ReMoO6 [P4212]; PBE (remark: doubtful: it includes the strain energy of another functional's geometry); formation energy from the elements: -1.8 eV per atom
ordered W0.5Mo0.5Te2 [P2_1/m]; rVV10; formation energy from the elements: -0.1 eV per atom
Ti2Mo2CN [I-4m2]; r2SCAN; formation energy from the elements: -0.7 eV per atom
ordered SnS0.2Se1.8 [P3m1]; PBE+D3(BJ); formation energy from the elements: -0.4 eV per atom
Rb2Mn3GeF12 [R-3m]; PBE+U; formation energy from the elements: -3.0 eV per atom
Pt3TeSe5 [Cm]; PBE+D3(BJ); formation energy from the elements: -0.4 eV per atom
YMg2 [P6_3/mmc]; r2SCAN+SOC (remark: doubtful: it includes the strain energy of another functional's geometry); formation energy from the elements: -0.1 eV per atom [experiment: formation enthalpy = -42.61 kJ/mol, or -0.1472 eV/atom (calorimetry)]
ordered W0.5Mo0.5SSe [P3m1]; optB88-vdW; formation energy from the elements: -0.8 eV per atom